DFT results

crystal & space group & system & method & remark & highest-frequency Γ mode without LO–TO splitting [cm⁻¹] & observed \\
\hline
zinc-blende CdTe & F-43m & - & rSCAN & without LO-TO splitting & 137 & highest zone-centre phonon 141 cm⁻¹ (Raman scattering) \\
orthorhombic PdNi$_{3}$Si$_{4}$ & Amm2, No. 38 & - & MACE-MPA-0 (machine-learned potential) & without LO-TO splitting & 354 & - \\
monoclinic ordered AlP$_{0.875}$As$_{0.125}$ & Cm, No. 8 & - & MACE-MPA-0+D3(BJ) (machine-learned potential) & without LO-TO splitting & 433 & - \\
zinc-blende BeSe & F-43m & +4.5% shear strain between [110] and [001] & DFT-PBEsol & without LO-TO splitting & 523 & BeSe (F-43m): highest zone-centre phonon 501 cm⁻¹ (film, Raman scattering) \\
2H-silver & - & +1% uniaxial strain along [0001], other dimensions held & SCC-DFTB (tight binding) & without LO-TO splitting & 106 & - \\
Sc4GaN5 & R-3m & - & MACE-MPA-0+D3(BJ) (machine-learned potential) & without LO-TO splitting & 651 & - \\
rhombohedral Ga$_{3}$Al$_{2}$NAs$_{4}$ & R3m, No. 160 & - & MACE-MPA-0 (machine-learned potential) & without LO-TO splitting & 519 & - \\
cubic HfNF & F$\bar{4}$3m, No. 216 & - & PET-MAD-S 1.6 (machine-learned potential) & without LO-TO splitting & 560 & - \\
rhombohedral YBiAl$_{2}$O$_{6}$ & R32, No. 155 & - & MACE-MPA-0 (machine-learned potential) & without LO-TO splitting & 721 & - \\
orthorhombic InGaNSb & Pmm2, No. 25 & - & DFT-PBEsol & doubtful: the pseudopotential, basis or grid may have caused an error; without LO-TO splitting & 529 & - \\
tetragonal NaAgSe & P4/nmm, No. 129 & +0.75% biaxial strain in the (001) plane & DFT-PBE & doubtful: the pseudopotential, basis or grid may have caused an error; without LO-TO splitting & 152 & - \\
monoclinic magnesium metasilicate (MgSiO$_{3}$) & C2/m, No. 12 & +3% biaxial strain in the (100) plane & MACE-MPA-0 (machine-learned potential) & without LO-TO splitting & 968 & unstrained MgSiO3 (R-3): highest zone-centre phonon 802 cm⁻¹ (powder, 293 K, Raman spectroscopy) \\
cubic rubidium lead iodide & Pm$\bar{3}$m, No. 221 & - & RPBE & without LO-TO splitting & 48 & - \\
SnCaHf2O6 & Amm2 & - & DFT-PBE & without LO-TO splitting & 759 & - \\
rhombohedral Bi$_{3}$SbS$_{6}$ & R3m, No. 160 & - & PET-MAD-S 1.6+D3(BJ) (machine-learned potential) & without LO-TO splitting & 279 & - \\
monoclinic ordered ZrS$_{0.5}$Se$_{1.5}$ & C2, No. 5 & - & MACE-MPA-0 (machine-learned potential) & without LO-TO splitting & 323 & - \\